Q: What does PBE0+SOC give for orthorhombic InAl4PAs4 (space group No. 44)?
A: The volume per atom is 23.4 Å³ per atom.

Q: What does hybrid DFT (HSE06) give for tetragonal SrZrAu2 (space group No. 123)?
A: The volume per atom is 23.6 Å³ per atom.

Task: estimate the DFT (LDA) result for orthorhombic B3P2Sb (space group No. 44).
Answer: volume per atom 13.1 Å³ per atom

Task: estimate the DFT (PBEsol) result for tetragonal Sr4SbBiO (space group No. 107).
Answer: volume per atom 30.4 Å³ per atom

Q: What does DFT (PBEsol) give for In7P6Sb (space group R3m)?
A: The volume per atom is 26.6 Å³ per atom.

Task: estimate the DFT (LDA) result for tetragonal CaMgIn (space group No. 129) (under an applied pressure of 1 GPa).
Answer: volume per atom 25.6 Å³ per atom

Task: estimate the HSE06+D3(BJ) result for InSbTe3 (space group Cmc21).
Answer: volume per atom 30.2 Å³ per atom

Task: estimate the DFT (PBEsol) result for trigonal PbGe8Si3 (space group No. 156) (under an applied pressure of 1 GPa).
Answer: volume per atom 22.9 Å³ per atom

Q: What does hybrid DFT (HSE06) give for Sr2PdPtAs2 (space group Pc)?
A: The volume per atom is 23.3 Å³ per atom.

Task: estimate the DFT (r2SCAN) result for LuInNb2O8 (space group Cm).
Answer: volume per atom 14.5 Å³ per atom

Task: estimate the vdW-DF2 result for InSbGeTe4 (space group R3m).
Answer: volume per atom 36.1 Å³ per atom

Task: estimate the DFT (LDA) result for tetragonal BCl (space group No. 137) (under an applied pressure of 1 GPa).
Answer: volume per atom 17.6 Å³ per atom
Experimentally, BCl (P42/nmc) at ambient pressure has a volume of 22.29 Å³/atom (diffraction).

Task: estimate the PET-MAD-S 1.6 (machine-learned potential) result for tetragonal Au2Ca2BiSb (space group No. 115).
Answer: volume per atom 26.8 Å³ per atom

Q: What does r2SCAN+D3(BJ) give for wurtzite HgS (space group P63mc)?
A: The volume per atom is 25.8 Å³ per atom.
When HgS (F-43m) is measured, the volume is 25.05 Å³/atom (diffraction).

Task: estimate the DFT (PBEsol) result for orthorhombic Ti3InO (space group No. 65).
Answer: volume per atom 14.8 Å³ per atom

Q: What does MACE-MPA-0 (machine-learned potential) give for tetragonal FeMnNi (space group No. 107)?
A: The volume per atom is 11.4 Å³ per atom.